{"formula": "nickel monoaluminide", "sg": "Pnma, orthorhombic", "xc": "PBEsol", "density of electronic states g(E) within roughly 0.2 eV on either side of the Fermi level [states/eV per atom]": 0.372}
{"formula": "Sr2MnVO6", "sg": "Fm-3m, cubic", "xc": "PBEsol", "remark": "doubtful", "density of electronic states g(E) within roughly 0.2 eV on either side of the Fermi level [states/eV per atom]": 0.198, "spin polarization around the Fermi energy [%]": -72.86, "maximum local spin moment [μB]": 2.225}
{"formula": "In4PAs3", "sg": "Pmm2", "case": "+2.4% biaxial strain in the (001) plane", "xc": "vdW-DF-cx", "elastic strain energy [meV per atom]": 6.617, "avg. in-plane stress (+ = tension) [GPa]": 1.542}
{"formula": "Pb2NiWO6", "sg": "Fm-3m", "case": "-1% uniaxial strain along [001]", "xc": "r2SCAN", "electron effective mass [m_e]": 2.15}
{"formula": "ordered Sc0.75Ga0.25N", "sg": "Pm-3m, cubic", "xc": "PET-OMAD-S (machine-learned potential)", "bulk modulus [GPa]": 195}
{"formula": "Ta2O5", "sg": "Cmmm", "case": "at 7.5 GPa", "xc": "PBE", "remark": "without LO-TO splitting", "highest optical phonon frequency at Γ [cm^-1]": 893}
{"formula": "cubic perovskite potassium metaniobate", "case": "uniaxially strained by +2.4% along [111]", "xc": "LDA", "lowest zone-center optical phonon frequency (negative if imaginary) [cm^-1]": -149.1}
{"formula": "Cs3K3CoO4", "sg": "P63mc", "xc": "r2SCAN", "net spin moment [μB per atom]": 0.0}
{"formula": "Ga3O4", "sg": "Fd-3m, cubic", "case": "uniaxially strained by +0.8% along [001]", "xc": "r2SCAN", "average volume per atom [A^3/atom]": 11}
{"formula": "TaMoS2Se2", "sg": "P3m1, trigonal", "xc": "LDA (VWN)", "density of electronic states g(E) within roughly 0.2 eV on either side of the Fermi level [states/eV per atom]": 0.441}
{"formula": "ordered AlAs0.25Sb0.75", "sg": "I-42m, tetragonal", "xc": "PBEsol", "a-axis length [Å]": 6.047, "c-axis lattice parameter [Å]": 12.07, "calculated density [g/cc]": 4.123, "average nearest-neighbour interatomic distance [Å]": 2.554, "shortest Al–neighbor distance in the first coordination shell [Å]": 2.489, "maximum first-shell bond length around aluminum [Å]": 2.680}
{"formula": "Ti4VCN4", "sg": "Immm, orthorhombic", "case": "-1.5% (001) biaxial strain, out-of-plane dimension fixed", "xc": "LDA", "density of electronic states g(E) within roughly 0.2 eV on either side of the Fermi level [states/eV per atom]": 0.439}
{"formula": "RuPtNi2", "sg": "R-3m", "xc": "PET-OMat-S (machine-learned potential)", "remark": "without LO-TO splitting", "highest optical phonon frequency at Γ [cm^-1]": 264}
{"formula": "ordered Ge0.5Si0.5O2", "sg": "Cmmm, orthorhombic", "case": "uniaxially strained by +2% along [100]", "xc": "PBEsol", "a-axis length [Å]": 6.183, "lattice constant b [Å]": 6.142, "c-axis lattice parameter [Å]": 2.766, "calculated density [g/cc]": 5.207, "average nearest-neighbour interatomic distance [Å]": 1.820, "shortest Si–neighbor distance in the first coordination shell [Å]": 1.790}
{"formula": "NbAlN", "sg": "P4/nmm, tetragonal", "xc": "PBE", "ΔHf [eV atom⁻¹]": -0.6}
{"formula": "NbWGeSi3", "sg": "Cm, monoclinic", "case": "at p = 8 GPa", "xc": "r2SCAN", "average volume per atom [A^3/atom]": 14}
{"formula": "CsSe2O6", "sg": "Fd-3m, cubic", "xc": "PBE", "calculated density [g/cc]": 5.215, "average nearest-neighbour interatomic distance [Å]": 2.022, "a-axis length [Å]": 9.951, "mean Se-site bond distance (CN = 6) [Å]": 1.896}
{"formula": "ordered Cd0.5Hg0.5Se0.5Te0.5", "sg": "R3m, rhombohedral", "xc": "PBEsol", "average volume per atom [A^3/atom]": 32}
{"formula": "Cu2CoSnSe4", "sg": "C2", "xc": "PET-OMat-S (machine-learned potential)", "average volume per atom [A^3/atom]": 23, "experiment": "Cu2CoSnSe4 (I-42m): volume 22.72 Å³/atom (diffraction)"}
{"formula": "ordered In0.6Ga0.4Sb", "sg": "R3m, rhombohedral", "case": "(0001) biaxial strain, ε = +0.75%", "xc": "PBEsol", "remark": "doubtful", "density of electronic states g(E) within roughly 0.2 eV on either side of the Fermi level [states/eV per atom]": 0.036}
{"formula": "Ba4PbSn5O15", "sg": "P4/mmm, tetragonal", "case": "shear strain of +2.25% between the [100] and [001] directions", "xc": "PET-OMat-S+D3(BJ) (machine-learned potential)", "elastic strain energy [meV per atom]": 1.976, "shear stress τ [GPa]": 1.965}
{"formula": "MnFeTe2", "case": "isolated sheet", "xc": "PBEsol", "computed VBM–CBM gap [eV]": 0.0}
{"formula": "HfZr2N3", "sg": "P-3m1, trigonal", "case": "uniaxial strain ∥ [11-20]: +1%, transverse dimensions constant", "xc": "r2SCAN", "density of electronic states g(E) within roughly 0.4 eV on either side of the Fermi level [states/eV per atom]": 0.250, "elastic strain energy [meV per atom]": 1.808, "uniaxial stress (+ tensile, − compressive) [GPa]": 5.052}
{"formula": "InFeO3", "sg": "Pm-3m", "xc": "SevenNet-0 (machine-learned potential)", "remark": "without LO-TO splitting", "highest optical phonon frequency at Γ [cm^-1]": 597}
{"formula": "barium iron tantalate", "sg": "Fm-3m, cubic", "xc": "PBEsol", "calculated density [g/cc]": 7.666, "average nearest-neighbour interatomic distance [Å]": 2.169, "a-axis length [Å]": 8.074, "mean Fe-site bond distance (CN = 6) [Å]": 2.046}
{"formula": "LiIn2H6", "sg": "P321, trigonal", "xc": "PBEsol", "density of electronic states g(E) within roughly 0.2 eV on either side of the Fermi level [states/eV per atom]": 0.146}
{"formula": "Al3B5N8", "sg": "Pmm2", "case": "at 6 GPa", "xc": "PBE0@PBE", "computed VBM–CBM gap [eV]": 4.8}
{"formula": "Pd3TeSe5", "sg": "P3m1, trigonal", "xc": "LDA (VWN)", "computed VBM–CBM gap [eV]": 0.0}
{"formula": "CuInGeS4", "sg": "I-4, tetragonal", "case": "(001) biaxial strain, ε = +1.2%", "xc": "PBE", "a-axis length [Å]": 5.697, "c-axis lattice parameter [Å]": 10.09, "calculated density [g/cc]": 3.847, "average nearest-neighbour interatomic distance [Å]": 2.309, "shortest In–neighbor distance in the first coordination shell [Å]": 2.517, "maximum first-shell bond length around indium [Å]": 2.517, "experiment": "unstrained CuInGeS4 (tetragonal): density 4.02 g/cm³ (directly measured density)"}
{"formula": "spinel Lu2CdSe4", "xc": "PBE", "hole effective mass mh* harmonically averaged over directions [m_e]": 0.289}
{"formula": "GaTaC2", "sg": "P63mc, hexagonal", "xc": "PET-OMat-S+D3(BJ) (machine-learned potential)", "remark": "without LO-TO splitting", "highest optical phonon frequency at Γ [cm^-1]": 798}
{"formula": "TiV2NbO8", "sg": "Cmm2, orthorhombic", "xc": "r²SCAN+rVV10", "net spin moment [μB per atom]": 0.2}